First-principles data

| Formula | Space group | Case | Theory | Calculated band gap [eV] | observed |
|---|---|---|---|---|---|
| IrNi | R-3m, No. 166 | - | HISS+SOC | 0.00 | - |
| Ag3CuCl4 | I-42m, No. 121 | +3.6% biaxial strain in the (100) plane, other dimensions held | DFT-HSE06 | 2.14 | - |
| ordered Sn0.25Ge0.75O | P1, No. 1 | +2.25% biaxial strain in the (001) plane | DD-r2SCANH | 2.80 | - |
| CdHgZn2Te4 | Cm, No. 8 | - | DFT-r2SCAN | 0.82 | - |
| Tc2As3P5 | P1 | - | HISS | 1.20 | - |
| PtPd2 | P-3m1 | - | r2SCAN+rVV10 | 0.00 | - |
| Pb4Se2STe | Cm, No. 8 | +1% uniaxial strain along [001] | DFT-r2SCAN | 0.73 | - |
| ZnSe | - | +2.25% uniaxial strain along [110] | DFT-HSE06 | 2.32 | unstrained ZnSe (F-43m): band gap = 2.69 eV (bulk, UV-Vis absorption) |
| GaAl4N2P3 | I-4m2 | - | DFT-r2SCAN | 0.23 | - |
| HfMo3CN3 | Amm2, No. 38 | - | DFT-HSE06 | 0.00 | - |
| MgCdS2 | I41/amd | - | DFT-HSE06 | 1.84 | - |
| L12 Fe3Ga | Pm-3m | - | HSEsol | 0.00 | - |
| Ba2Au | P-3m1, No. 164 | - | DFT-r2SCAN | 0.00 | - |
| Ti2CoPb | F-43m, No. 216 | - | DFT-PBEsol | 0.00 | - |
| TiGa | Cmcm, No. 63 | - | DFT-HSE06 | 0.00 | - |
| BaSrCdAs2 | Cmc21, No. 36 | on the lattice of BaSrMgAs2 | DFT-HSE06 | 1.24 | - |
| RhGaS | Pmn21, No. 31 | - | DFT-PBEsol | 0.29 | - |
| AuNiTe2 | R-3m, No. 166 | - | DFT-r2SCAN | 0.00 | - |
| Er4PSb3 | Cmmm | - | DFT-HSE06 | 0.00 | - |
| SnZn4Te2Se3 | Cm, No. 8 | - | DD-r2SCANH | 1.97 | - |
| BaAu2GaGe | I-4m2, No. 119 | -2.25% biaxial strain in the (110) plane, other dimensions held | mBEEF | 0.00 | - |
| CsKAgSb | P21/m, No. 11 | -1.2% biaxial strain in the (001) plane | vdW-DF-cx | 1.11 | - |
| Ca2MgS3 | P-3m1, No. 164 | - | DFT-HSE06 | 3.56 | - |
| AgCu2Pt | P-6m2 | - | DFT-PBEsol | 0.00 | - |
| ZrCr2SiC4 | P3m1, No. 156 | on the lattice of TiCr2SiC4 | DFT-r2SCAN | 0.00 | - |
| orthorhombic InVO4 | - | -0.75% biaxial strain in the (100) plane | DD-r2SCANH | 5.87 | - |
| Ta4NiAl | I422 | on the lattice of Zr4NiAl | rMS-RPBEl | 0.00 | - |
| LaFBr2 | P63/mmc | +1.5% uniaxial strain along [11-20], other dimensions held | r2SCAN+rVV10 | 4.07 | - |
| BaMgCu2P2 | P-3m1, No. 164 | +1% biaxial strain in the (11-20) plane | r2SCAN+SOC | 0.00 | - |
| V3Zn6Al2Ga | C2/m, No. 12 | at 2 GPa | AM05 | 0.00 | - |
| Sn3S2Se4 | P3m1 | - | DFT-HSE06 | 1.13 | - |
| delta-MoN | P63mc | - | OFR2 | 0.00 | band gap = 0 eV (a metal, no gap) |